Within DFT (PBEsol), a neutral In-on-Sr antisite defect in SrAgIn2 (space group Cmcm, No. 63) (32-atom supercell) is found to have a density of states within about 0.4 eV of the Fermi level of 0.396 states/eV per atom.
Within DFT (PBEsol), Bi substituting for Ta (3-fold site) in Ta2NbN3 (space group P-6, No. 174) (1 of 12 replaced) (remark: doubtful: two programs disagree under PBEsol) is found to have a substitution energy of 5.24 eV.
K substituting for La (15-fold site) in LaPtSn2 (space group P2_1/m, No. 11) (1 of 8 replaced) was studied in DFT (PBEsol), where its density of states within about 0.4 eV of the Fermi level equals 0.383 states/eV per atom.
ScAu2AgGa2 (space group P-3m1, No. 164) was studied in DFT (r2SCAN), where its volume equals 17.7 Å³/atom.
Within DFT (LDA), BiSb3Te6 (space group Pm, No. 6) is found to have a formation energy of -0.13 eV/atom.
A (010)-oriented surface of BaTa2O6 (barium metatantalate) (space group C2/m, No. 12) (7.8 Å thick film) was studied in hybrid DFT (HSE06), where its ionization energy equals 7.18 eV.
The (111) surface of Sc6Ga2N (space group Fm-3m) (20.1 Å film) was studied in HSEsol, where its density of states within about 0.2 eV of the Fermi level equals 0.685 states/eV per atom.
MgGa5 (space group R32) was studied in OFR2 (remark: doubtful), where its density of states within about 0.4 eV of the Fermi level equals 0.350 states/eV per atom.
Ti3WRu4(11-20) surface (space group R-3m, No. 166) (6.5 Å thick film) was studied in DFT (PBEsol), where its work function equals 4.70 eV.
Within DFT (PBEsol), inverse perovskite Sc3InN is found to have a density of states within about 0.4 eV of the Fermi level of 0.455 states/eV per atom.
The (101) surface of ZrW4Mo5 (space group P4/mmm) (12.4 Å film) was studied in hybrid DFT (HSE06) (remark: doubtful: it includes the strain energy of another functional's geometry), where its surface energy equals 3.58 J/m2.
Sb substituting for Mg in MgTa2O6 (space group P42/mnm) (1 in 4) was studied in mBEEF, where its theoretical widest gap near the Fermi level equals 1.610 eV and its theoretical gap between filled and empty levels equals 0.000 eV. As measured, undoped MgTa2O6 (P42/mnm) has a band gap of 4.28 eV (absorption edge in optical transmission).
Within evGW0@r2SCAN, a neutral S vacancy (site 1 of 2) in Ge8S3Se5 (space group P1) (32-atom cell) is found to have a theoretical widest gap near the Fermi level of 0.976 eV and a theoretical gap between filled and empty levels of 0.976 eV.
Zr substituting for La in LaRuAsO (space group P4/nmm, No. 129) (doped with 12.5% zirconium) was studied in BEEF-vdW, where its density of states within about 0.4 eV of the Fermi level equals 0.273 states/eV per atom.
inverse Heusler Fe2CoGe was studied in MACE-MPA-0 (machine-learned potential), where its shear modulus (Hill average) equals 79.00 GPa, its Young's modulus (Hill average) equals 210.2 GPa, its elastic constant C11 equals 258.9 GPa, its elastic constant C12 equals 180.1 GPa, its elastic constant C44 equals 125.4 GPa and its Poisson's ratio (Hill average) equals 0.330.
Within DFT (r2SCAN), Br substituting for Cl (site 2 of 2) in KInCl3 (space group R3, No. 146) (doped with 16.7% bromine) is found to have a theoretical widest gap near the Fermi level of 2.293 eV and a theoretical gap between filled and empty levels of 2.293 eV.
Within hybrid DFT (HSE06), a (100) film of HgTlCl (about 9 Å thick (on the ordered crystal's own axes), with I for the outermost Cl) is found to have a theoretical band gap of 1.34 eV.
Within DFT (PBEsol), the (001) surface of Au5Zn2Al2 (space group C2/m) (15.5 Å film) is found to have a theoretical band gap of 0.00 eV.
A 2D form of HfSTe (space group P3m1, No. 156) (3-layer stack) was studied in optB86b-vdW, where its work function equals 4.80 eV.
Within hybrid DFT (HSE06), Tl substituting for Al in BaAl (space group R-3m) (1 in 14) (remark: doubtful) is found to have a theoretical widest gap near the Fermi level of 0.296 eV and a theoretical gap between filled and empty levels of 0.296 eV.
Within DFT (r2SCAN), Hf substituting for Zr (next to 4 Au, 4 In and 4 Zr) in Zr3Au2In (space group P4/mmm, No. 123) (1 of 12 replaced) is found to have a lattice constant a of 3.135 Å, a lattice constant c of 12.40 Å, a mean distance from the doped site to its 12 nearest neighbours of 3.071 Å and a change in volume per atom of -0.205 %.
A neutral B interstitial in Ni6SiS2 (space group I4mm) (36-atom cell) was studied in r2SCAN+rVV10, where its density of states within about 0.4 eV of the Fermi level equals 0.555 states/eV per atom.
A neutral interstitial Li atom in HfVO4 (space group P2/c, No. 13) (24-atom supercell) was studied in hybrid DFT (HSE06) (remark: doubtful), where its theoretical widest gap near the Fermi level equals 1.269 eV.
Within hybrid DFT (HSE06), the (001) surface of RhBi2 (space group P21/c) (9.3 Å film) is found to have a work function of 4.38 eV.